{"formula": "Al6N5As", "sg": "P31m", "xc": "r2SCAN meta-GGA", "mean atomic volume [A^3/atom]": 11.9}
{"formula": "SnMgCuNaSe₄", "sg": "I4̄", "xc": "HSE06 hybrid DFT", "mean atomic volume [A^3/atom]": 27.0}
{"formula": "Cd6Te5Se", "sg": "P31m", "xc": "Stillinger-Weber (force field)", "mean atomic volume [A^3/atom]": 32.9}
{"formula": "CsNa2ScP2O8", "sg": "P-3m1", "xc": "r2SCAN meta-GGA", "mean atomic volume [A^3/atom]": 13.7}
{"formula": "TiZrLa₂Ge₂", "sg": "Immm", "xc": "r2SCAN meta-GGA", "mean atomic volume [A^3/atom]": 24.4}
{"formula": "CaSrI₃Br", "sg": "C2/m", "xc": "DFT-LDA", "mean atomic volume [A^3/atom]": 37.4}
{"formula": "cubic double perovskite TaScBa₂O₆", "xc": "DFT-LDA", "mean atomic volume [A^3/atom]": 13.5}
{"formula": "Ga2GeSe", "sg": "I-42d", "xc": "PET-MAD-S 1.6 (machine-learned potential)", "mean atomic volume [A^3/atom]": 23.7}
{"formula": "ZnBaO₂", "sg": "Cmcm", "case": "pressurized to 8 GPa", "experiment": "ZnBaO2 (P3121) at ambient pressure: volume 16.84 Å³/atom (diffraction)", "xc": "GGA-PBEsol", "mean atomic volume [A^3/atom]": 14.1}
{"formula": "Li₂SiSe₃", "sg": "Imm2", "xc": "DFT-LDA", "mean atomic volume [A^3/atom]": 21.6}
{"formula": "CdMgSeTe", "sg": "R3m", "xc": "WC", "mean atomic volume [A^3/atom]": 30.1}
{"formula": "NaMnSb", "sg": "P4/nmm", "case": "-1.5% uniaxial strain along [100]", "xc": "B3LYP", "mean atomic volume [A^3/atom]": 27.6}